Computed values

When lithium hexafluoroaurate in R-3 is calculated with DFT-HSE06, the computed smallest direct gap is 4.31 eV and the computed electronic band gap E_g with SOC included is 4.28 eV.
We ran DFT-HSE06 on Al14Sb17 in R3m and found that its computed smallest direct gap is 0.94 eV and its computed electronic band gap E_g with SOC included is 0.79 eV.
We ran r2SCAN+U on CuFe5O9 in P-1 and found that its computed smallest direct gap is 1.04 eV.
We ran DFT-HSE06 on Li2SiSe3 in Cmc21 and found that its computed smallest direct gap is 3.25 eV and its computed electronic band gap E_g with SOC included is 3.16 eV.
When GaKPd2Se4 in P4/nmm is calculated with DFT-HSE06, the computed smallest direct gap is 1.42 eV, the computed electronic band gap E_g with SOC included is 1.10 eV, the theoretical density is 4.93 g/cm^3 and the decomposition energy ΔE_d (compound minus competing phases) is 102 meV/atom.
When orthorhombic GdO3Ti is calculated with DFT-HSE06, the computed smallest direct gap is 2.06 eV, the theoretical density is 7.13 g/cm^3 and the decomposition energy ΔE_d (compound minus competing phases) is -22 meV/atom.
When SrNb2O6 in P-31m is calculated with DFT-HSE06, the computed smallest direct gap is 5.31 eV and the computed electronic band gap E_g with SOC included is 5.29 eV. Experimentally, SrNb2O6 (P21/c) has a band gap of 4.18 eV (powder, UV-vis diffuse reflectance absorption edge).
When potassium metatitanate in Cmcm is calculated with DFT-HSE06, the computed smallest direct gap is 5.19 eV.
When CuLa3O2S3 in Pnma is calculated with DFT-HSE06, the computed smallest direct gap is 1.83 eV and the computed electronic band gap E_g with SOC included is 1.82 eV.
When Zn2BeSe3 in Cmc21 is calculated with DFT-HSE06, the computed smallest direct gap is 3.22 eV and the computed electronic band gap E_g with SOC included is 3.08 eV.
We ran DFT-HSE06 on CaO9Si4 in C2 and found that its computed smallest direct gap is 6.84 eV.
When BaHfO9Si3 in P-6c2 is calculated with DFT-HSE06, the computed smallest direct gap is 6.67 eV.